Computed values

- zirconium ditelluride in P-3m1, trigonal, +1.5% biaxial strain parallel to (0001): optB88-vdW lowest optical phonon at the zone centre (negative if imaginary) 99.78 cm⁻¹
- ReMoO$_{6}$ in P4mm, tetragonal: PET-OMAD-S (machine-learned potential) lowest optical phonon at the zone centre (negative if imaginary) 49.37 cm⁻¹
- YGa2AlN4 in P-42m: PET-OMat-S (machine-learned potential) lowest optical phonon at the zone centre (negative if imaginary) 162.3 cm⁻¹
- ordered MgS$_{0.25}$Se$_{0.25}$Te$_{0.5}$ in P-42m, tetragonal: PBEsol lowest optical phonon at the zone centre (negative if imaginary) 56.01 cm⁻¹, mean electronic relative permittivity 5.138, long-wavelength refractive index (mean over directions) 2.267
- hcp ruthenium metal in P6$_{3}$/mmc, hexagonal: GFN1-xTB (tight binding) lowest optical phonon at the zone centre (negative if imaginary) 157.7 cm⁻¹
- NbHf2MoC4 in Cmm2: MACE-MPA-0 (machine-learned potential) lowest optical phonon at the zone centre (negative if imaginary) 73.97 cm⁻¹
- ordered CdS$_{0.75}$Se$_{0.25}$ in Pmm2, orthorhombic: PBE lowest optical phonon at the zone centre (negative if imaginary) 41.76 cm⁻¹
- ordered Rb$_{1.5}$K$_{1.5}$CuO in P-4m2, tetragonal: AM05 lowest optical phonon at the zone centre (negative if imaginary) 33.41 cm⁻¹
- cubic rubidium sulphide, -3% biaxial strain parallel to (001): PBE lowest optical phonon at the zone centre (negative if imaginary) 78.98 cm⁻¹, mean electronic relative permittivity 3.210
- ZrSeTe, sheet: PET-OMAD-S (machine-learned potential) lowest optical phonon at the zone centre (negative if imaginary) 94.88 cm⁻¹
- Mg$_{4}$PdO$_{6}$ in R-3c, rhombohedral: MACE-MPA-0 (machine-learned potential) lowest optical phonon at the zone centre (negative if imaginary) -95.88 cm⁻¹
- germanium carbide in P-6m2, hexagonal: rev-vdW-DF2 lowest optical phonon at the zone centre (negative if imaginary) 20.50 cm⁻¹
- K$_{2}$TaVO$_{6}$ in Amm2, orthorhombic: MACE-MPA-0 (machine-learned potential) lowest optical phonon at the zone centre (negative if imaginary) 108.3 cm⁻¹
- Cd2SeTe in R3m, +2% biaxial strain in the (0001) plane, other dimensions held: PET-MAD-S 1.6+D3(BJ) (machine-learned potential) lowest optical phonon at the zone centre (negative if imaginary) 27.85 cm⁻¹
- Ge3Si in R3m, +2.4% shear strain between [0001] and [11-20]: GFN1-xTB (tight binding) lowest optical phonon at the zone centre (negative if imaginary) 56.75 cm⁻¹
- PdAu$_{4}$Cu$_{3}$Sn$_{4}$ in C2/m, monoclinic: PET-OMAD-S (machine-learned potential) lowest optical phonon at the zone centre (negative if imaginary) 19.43 cm⁻¹
- Li2Cu2SeTe in P4mm: PET-OMAD-S (machine-learned potential) lowest optical phonon at the zone centre (negative if imaginary) 41.69 cm⁻¹
- ordered Ge$_{0.5}$Si$_{0.5}$O$_{2}$ in Cmmm, orthorhombic, (001) biaxial strain, ε$_{∥}$ = +2%, ε$_{⊥}$ = 0: rigid-ion Morse (force field) lowest optical phonon at the zone centre (negative if imaginary) 175.3 cm⁻¹
- PtPdSi in P-62m, hexagonal, -1.5% biaxial strain parallel to (0001): PBE lowest optical phonon at the zone centre (negative if imaginary) 55.52 cm⁻¹
- NiBr2, sheet: PET-OMat-S (machine-learned potential) lowest optical phonon at the zone centre (negative if imaginary) 95.00 cm⁻¹
- CaPd2P2 in I4/mmm, +1% biaxial strain in the (001) plane: PBEsol lowest optical phonon at the zone centre (negative if imaginary) 86.24 cm⁻¹
- lithium hydroxide in P4/nmm, tetragonal, -0.75% strain applied along the [100] axis: PBE+D3(BJ) lowest optical phonon at the zone centre (negative if imaginary) 287.6 cm⁻¹, mean electronic relative permittivity 2.373, long-wavelength refractive index (mean over directions) 1.540 [experiment: unstrained LiOH (P4/nmm): refractive index = 1.464 (at 589 nm)]
- FeTeS in Pmn2$_{1}$, orthorhombic, [001]–[100] shear strain: +2.25%: PET-OMat-S+D3(BJ) (machine-learned potential) lowest optical phonon at the zone centre (negative if imaginary) 129.2 cm⁻¹
- CaZnO2 in P-6m2: r²SCAN lowest optical phonon at the zone centre (negative if imaginary) -143.2 cm⁻¹
- ZrTi$_{2}$CoSi$_{4}$ in Pmm2, orthorhombic: PET-OMat-S (machine-learned potential) lowest optical phonon at the zone centre (negative if imaginary) 31.88 cm⁻¹
- FeAu$_{2}$Ni$_{4}$ in R-3m, rhombohedral: MACE-MPA-0 (machine-learned potential) lowest optical phonon at the zone centre (negative if imaginary) 39.88 cm⁻¹
- AuGaBr$_{4}$ in C2/m, monoclinic: LDA lowest optical phonon at the zone centre (negative if imaginary) 23.53 cm⁻¹
- titanium orthosilicate in Cmmm, orthorhombic, +4.5% [001] uniaxial strain, lateral dimensions fixed: PBEsol lowest optical phonon at the zone centre (negative if imaginary) -98.65 cm⁻¹
- WGe in P-6m2: PET-OMat-S (machine-learned potential) lowest optical phonon at the zone centre (negative if imaginary) 182.5 cm⁻¹
- CrMoN$_{2}$ in R-3m, rhombohedral: MACE-MPA-0 (machine-learned potential) (remark: not the ground state; doubtful: it relaxed to a cell whose proportions differ from the given one's by over 8%) lowest optical phonon at the zone centre (negative if imaginary) -77.76 cm⁻¹
- HgZnS2 in P3m1: PET-OMAD-S+D3(BJ) (machine-learned potential) lowest optical phonon at the zone centre (negative if imaginary) 16.10 cm⁻¹
- ordered Sn$_{0.5}$Si$_{0.5}$O$_{2}$ in F-43m, cubic: LAK lowest optical phonon at the zone centre (negative if imaginary) -109.6 cm⁻¹